Within DFT (PBEsol), orthorhombic HfTiO4 (P2_12_12, #18) ([100]–[010] shear strain: +1.5%) is found to have an energy relative to the unstrained cell of 0.894 meV/atom and a shear stress of 1.718 GPa.

Within GFN1-xTB (tight binding), 27R-SiC (R3m, #160) ((0001) in-plane biaxial strain of -2.4%) is found to have a computed band gap of 2.22 eV. Experiment gives unstrained SiC (8-layer polytype, P63mc) a band gap of 2.8 eV (optical).

Within vdW-DF-C09, rhombohedral Sn7MgO8 (R3m, #160) is found to have a hole mass (harmonic mean over directions) of 1.856 m_e.

Within GFN1-xTB (tight binding), hexagonal SiSn (P6_3/mmc, #194) is found to have an energy relative to the P-3m1 structure of -127.0 meV/atom.

Within PET-OMat-S+D3(BJ) (machine-learned potential), rhombohedral Al2PAs (R3m, #160) is found to have a volume of 21.5 Å³/atom.

Within revTPSS, Ba2RuSnO6 (P4/mmm) (-2% uniaxial strain along [100]) is found to have a net magnetic moment of 0.21 μB/atom.

Within GW (G0W0 from PBE), trigonal Mg5ZnO6 (P-3m1, #164) is found to have a computed smallest direct gap of 6.051 eV.

Within DFT (r2SCAN), MnP-type FeP is found to have a volume of 11.3 Å³/atom. Measurements on it find a volume of 11.80 Å³/atom (diffraction).

rocksalt InN was studied in DFT (r2SCAN), where its Poisson's ratio (Hill average) equals 0.258, its longitudinal speed of sound in a polycrystal equals 6.236 km/s, its transverse speed of sound in a polycrystal equals 3.559 km/s and its elastic Debye temperature equals 505.1 K. As measured, InN (P63mc) has a Debye temperature of 660 K (298 K).

Within r2SCAN+D3(BJ), trigonal ZrTiS3Se (P3m1, #156) ([1-100]–[0001] shear strain: +5.4%) is found to have a computed band gap of 0.25 eV.

Within PET-OMat-S (machine-learned potential), tetragonal Ga3Al (I4/mmm, #139) (under an applied pressure of 4 GPa) is found to have a volume of 17.1 Å³/atom.

orthorhombic TiTa2NbO8 (Cmmm, #65) was studied in DFT (r2SCAN), where its density equals 7.597 g/cm³, its mean distance to the nearest neighbour equals 2.007 Å, its lattice constant a equals 6.803 Å, its lattice constant b equals 6.856 Å, its lattice constant c equals 5.912 Å and its mean distance from the Ta site to its 6 nearest neighbours equals 2.025 Å.

triclinic HfTiBr5Cl3 (P1, #1) was studied in PBE+D3(BJ) (remark: doubtful), where its mean electron effective mass equals 3.76 m_e.

Within DFT (PBEsol), antifluorite Na2S (Fm-3m) is found to have a computed smallest direct gap of 2.417 eV.

Within DFT (PBEsol), rhombohedral CdZnSe2 (R3m, #160) is found to have a lowest optical phonon at the zone centre (negative if imaginary) of 40.72 cm⁻¹.

orthorhombic MnFe2Pt4Ni5 (Pmm2, #25) was studied in PET-OMat-S (machine-learned potential), where its volume equals 12.8 Å³/atom.

TiMoN2 (P-3m1) was studied in DFT (PBE), where its density equals 7.220 g/cm³, its mean distance to the nearest neighbour equals 2.147 Å, its lattice constant a equals 2.863 Å, its lattice constant c equals 5.569 Å and its mean distance from the Ti site to its 6 nearest neighbours equals 2.134 Å.

Within DFT (PBE), SnGeSi2O8 (Cmmm) (-1.6% biaxial strain in the (001) plane) is found to have a computed band gap of 2.40 eV.

Within LAK, delafossite CuInO2 is found to have a computed smallest direct gap of 1.447 eV.

Al2O3 (R-3) (-1.5% biaxial strain in the (0001) plane) was studied in DFT (PBE), where its volume equals 9.0 Å³/atom. In the lab, unstrained Al2O3 (R-3c) shows a volume of 8.50 Å³/atom (diffraction).

CuAl7 (C2/m) (at 6 GPa) was studied in DFT (PBE), where its density of states within about 0.2 eV of the Fermi level equals 0.360 states/eV per atom.

orthorhombic Ta2CrC3 (Immm, #71) ((001) in-plane biaxial strain of -2%) was studied in DFT (PBE), where its net magnetic moment equals 0.37 μB/atom.

cubic Pt (Fm-3m, #225) was studied in PET-OMAD-S (machine-learned potential), where its energy relative to the hcp structure equals -57.99 meV/atom.

Within SevenNet-l3i5 (machine-learned potential), tetragonal KLaZr2O6 (P4/mmm, #123) is found to have a shear modulus (Hill average) of 77.46 GPa, a Young's modulus (Hill average) of 199.1 GPa, an elastic constant C11 of 286.3 GPa, an elastic constant C12 of 68.63 GPa, an elastic constant C13 of 92.12 GPa and an elastic constant C33 of 315.6 GPa.

Within MACE-MPA-0 (machine-learned potential), orthorhombic TiSi3O8 (Cmmm, #65) is found to have a volume of 8.6 Å³/atom.

orthorhombic Ru5Si3 (Pbam, #55) was studied in rSCAN, where its density of states within about 0.4 eV of the Fermi level equals 0.658 states/eV per atom.

Within MACE-MPA-0 (machine-learned potential), cubic Pd3Fe (Pm-3m, #221) (lattice parameters set to Ni3Fe values) is found to have a bulk modulus of 609 GPa. As measured, Pd3Fe (atomically ordered cubic (Cu3Au type), Pm-3m) has a bulk modulus of 188 GPa (single crystal, high-pressure single-crystal neutron diffraction).

hexagonal RhCo (P-6m2, #187) was studied in DFT (PBEsol) (remark: without LO-TO splitting), where its highest zone-center phonon frequency equals 280 cm-1.

alpha-quartz SiO2 (P3_221, #154) was studied in PBE+D2, where its computed band gap equals 5.84 eV. As measured, it has a band gap of 9.0 eV (quartz, approximate).

orthorhombic Ge3SiO8 (Cmmm, #65) (+1.5% biaxial (100) strain at constant perpendicular cell length) was studied in DFT (PBE), where its hole mass (harmonic mean over directions) equals 1.375 m_e, its energy relative to the unstrained cell equals 7.448 meV/atom and its mean in-plane stress, positive in tension equals 8.815 GPa.

orthorhombic MoSnS4 (Cmmm, #65) was studied in DFT (PBE), where its density of states within about 0.2 eV of the Fermi level equals 0.509 states/eV per atom.

Within GW (G0W0 from PBE), PbSiC2 (P-4m2) is found to have a computed smallest direct gap of 1.777 eV.